Computed values

## YRhAu2 (space group P4/mmm), neutral Rh vacancy, 32-atom cell
HSEsol results
density of states N(E) averaged over approximately EF ± 0.4 eV: 0.270 states/eV per atom

## CoIr2W (space group Amm2), neutral tungsten vacancy (V_W) (site 2 of 2), supercell size: 32 atoms, reference: pure elements
SevenNet-0 (machine-learned potential) results
formation enthalpy: 2.76 eV

## BiZn3I3 (space group Pm)
DFT-HSE06 results
computed bandgap: 1.12 eV

## Cd4Zn3Te7 (space group Imm2), neutral Zn vacancy (site 3 of 3), 28-atom cell, from the pure elements
DFT-PBEsol results
formation enthalpy: 2.32 eV

## MoAl2O6(001) surface (space group P4_2/mnm), 8.6 Å slab
DFT-PBEsol results
conduction band minimum below the vacuum level: 3.73 eV

## Zn3Sr2O5 (space group Immm), neutral oxygen vacancy (V_O) (site 2 of 3), supercell size: 50 atoms, reference: pure elements
DFT-HSE06 results
remark: doubtful: it includes the strain energy of another functional's geometry
formation enthalpy: 4.22 eV

## BeHgS2 (space group I-42d), (110) surface, 7.7 Å film
DFT-PBEsol results
conduction band minimum below the vacuum level: 4.05 eV

## Ta2CuAl5 (space group P4/mmm), Zn substituting for Cu, 1 in 4
DFT-HSE06 results
remark: doubtful: it includes the strain energy of another functional's geometry
energy of substitution: -0.73 eV

## GaAgSc(100) surface (space group Immm), 8.9 Å slab
DFT-r2SCAN results
mean nearest-neighbor separation: 2.708 Å
separation of the film's two opposite outermost atomic planes: 6.966 Å
shortest interatomic distance: 2.526 Å

## GaAl7Co6 (space group Pm)
DFT-HSE06 results
remark: doubtful: it includes the strain energy of another functional's geometry
energy of mixing ΔE_mix (reference states: Co3Ga4 and Co3Al4, both in space group R-3m): -7.858 meV atom⁻¹

## Al5Pd2Zr(100) surface (space group I4/mmm), 10.2 Å slab
DFT-PBEsol results
vacuum work function: 4.51 eV

## Hf2Ge (space group I4/mcm)
AM05 results
density of states N(E) averaged over approximately EF ± 0.4 eV: 0.450 states/eV per atom

## Al2In4P3SbAs2 (space group R3)
MS0 results
mh* (harmonic average over directions): 0.172 mₑ

## Ga5PAs4(100) surface (space group Imm2), 4.0 Å slab
PBEsol+D3(BJ) results
computed minimum vertical band gap: 1.729 eV
experiment: bulk Ga5PAs4 (alloy, F-43m): band gap 1.62 eV (300 K)

## MgCd3Hg2Te6 (space group P1), Zn substituting for Hg (site 1 of 2), 1 in 4
DFT-PBEsol results
energy of substitution: -0.45 eV

## Al2GaInN4 (space group Amm2), neutral gallium vacancy (V_Ga), supercell size: 32 atoms, reference: pure elements
DFT-r2SCAN results
formation enthalpy: 7.00 eV

## Sc4Y4As4BiSb3 (space group R3m)
DFT-r2SCAN results
ΔEf: -1.43 eV per atom

## Cs2BaCd2Te4 (space group C2/m), (010) surface, 4.7 Å film
DFT-r2SCAN results
E_surf: 0.25 J m⁻²

## Bi5SbS3Te6, two-dimensional crystal
DFT-PBEsol results
remark: doubtful
ionization potential: 5.14 eV

## VTaGe (space group P4/nmm), neutral germanium antisite on the vanadium site (Ge_V), supercell size: 24 atoms, reference: pure elements
BEEF-vdW results
remark: doubtful: it includes the strain energy of another functional's geometry
formation enthalpy: 1.60 eV

## Rb2MnBr4 (space group I4/mmm), Ba substituting for Rb, 1 in 8
DFT-r2SCAN results
lattice parameter a: 5.306 Å
lattice parameter c: 16.95 Å
doped-site bond distance d_avg, averaged over the 9 nearest neighbours: 3.452 Å
change in cell volume per atom: -1.139 %

## AlMn (space group I4_1/amd)
PET-OMat-S (machine-learned potential) results
volume per atom: 13.5 Å³/atom

## HfNbSeSTe2 (space group P1)
vdW-DF3-opt1 results
remark: doubtful: it includes the strain energy of another functional's geometry
ΔEf: -0.92 eV per atom

## HgPdLa (space group P31m), zinc atom occupying a palladium lattice site (Zn_Pd) (next to 6 Hg and 3 La), 1 out of 9
DFT-PBEsol results
energy of substitution: 0.66 eV